First-principles data

GGA-PBEsol gives Fe6CoPdNi2 (P4mm) a unit cell dimension a of 2.639 Å, a lattice parameter c of 16.40 Å, a volumetric mass density of 8.981 g/cm³, a mean nearest-neighbour distance of 2.461 Å, a minimum first-shell distance around Co of 2.394 Å and a maximum distance from Co to its first-shell neighbors of 2.639 Å.
GGA-PBE predicts that NaV2O5 (Pmmn) (at 3 GPa) has a maximum local spin moment of 0.533 Bohr magnetons.
r2SCAN meta-GGA gives CsCl-type TiZn a cell volume per atom of 15.2 Å³/atom.
GGA-PBE predicts that B2 BePd has a density of electronic states g(E) within roughly 0.2 eV on either side of the Fermi level of 0.415 states/eV per atom, an average Fermi velocity of 5.654 10⁵ m/s, an isotropically averaged Drude plasma energy of 7.051 eV and a direction-averaged ρλ of 7.867 10⁻¹⁶ Ω m².
MACE-MPA-0 (machine-learned potential) predicts that a sheet of BiSbTe3 (remark: without LO-TO splitting) has a maximum zone-center phonon frequency (no LO-TO splitting) of 171 cm⁻¹.
When FeF2 (P42/mnm) is measured, the density is 4.28 g/cm³ (rutile) and a = 4.7, c = 3.3 Å (rutile). GGA-PBE predicts that rutile FeF2 (P42/mnm) (remark: not the ground state) has a volumetric mass density of 4.113 g/cm³, a mean nearest-neighbour distance of 2.014 Å, a unit cell dimension a of 4.732 Å, a lattice parameter c of 3.384 Å and a mean distance between the iron site and the 6 closest atoms of 2.107 Å.
HSE06 hybrid DFT predicts that Al2NP (P-6m2) has a computed bandgap of 1.18 eV.
In the lab, WSi2 (I4/mmm) shows a highest zone-centre phonon of 450 cm⁻¹ (film, Raman scattering). GGA-PBEsol gives hexagonal WSi2 (+2% biaxial strain in the (11-20) plane, other dimensions held) (remark: without LO-TO splitting) a maximum zone-center phonon frequency (no LO-TO splitting) of 396 cm⁻¹.
GGA-PBE gives GaYN2 (P3m1) a bulk elastic modulus of 118 GPa.
MACE-MPA-0 (machine-learned potential) predicts that Pb3HfTi2O9 (Pmm2) has a bulk elastic modulus of 70 GPa.
r2SCAN+D3(BJ) gives In4P3As (Cm) a minimum optical phonon frequency ω_min at the Γ point (imaginary modes negative) of 49.60 cm⁻¹.
PBE+D3(BJ) gives SnSSe (Cm) (-2% uniaxial strain along [010]) a cell volume per atom of 23.9 Å³/atom.
GGA-PBE gives a two-dimensional (2D) nanosheet of HfSe2 (-0.8% biaxial strain in its plane) a CBM depth below vacuum of 5.08 eV.
When AgBr (phase not stated) is measured, the smallest direct gap is 4.44 eV (4.2 K, exciton peak plus binding energy, optical absorption). AM05 gives rock-salt AgBr (Fm-3m) a computed Eg (direct) of 2.576 eV.
DFT-LDA predicts that TiSeTe (P3m1) has a bulk elastic modulus of 48 GPa.
GGA-PBE gives a two-dimensional (2D) nanosheet of GeSSe (remark: doubtful) an IP of 5.75 eV.
PBE+D3(BJ) gives ordered W0.5Mo0.5S1.75Te0.25 (P3m1) (+1.5% biaxial strain in the (0001) plane) a strain energy per atom of 6.515 meV/atom and a ⟨σ∥⟩ (tension positive) of 3.911 GPa.
PET-OMat-S (machine-learned potential) predicts that Hf2TiVO8 (Pm) has a cell volume per atom of 18.8 Å³/atom.
In the lab, unstrained CuO (monoclinic (tenorite), C2/c) shows a highest zone-centre phonon of 625 cm⁻¹ (powder, 300 K, Raman spectroscopy). GGA-PBEsol predicts that CuO (P42/mmc) (on the lattice of AgO) (remark: without LO-TO splitting) has a maximum zone-center phonon frequency (no LO-TO splitting) of 338 cm⁻¹.
HSEsol predicts that C40 MoSi2 (+3% biaxial strain in the (0001) plane) has a computed Eg (direct) of 0.869 eV.
GGA-PBE predicts that Ti3TaSi3Ge (Pm) has a cell volume per atom of 15.3 Å³/atom.
GGA-PBEsol predicts that a two-dimensional (2D) nanosheet of WMo2S4TeSe (remark: doubtful) has an IP of 5.28 eV.
WC gives Ir2RuCuAl8 (Cmmm) a density of electronic states g(E) within roughly 0.4 eV on either side of the Fermi level of 0.424 states/eV per atom.
PET-OMat-S (machine-learned potential) predicts that BiAs (R3m) (remark: without LO-TO splitting) has a maximum zone-center phonon frequency (no LO-TO splitting) of 137 cm⁻¹.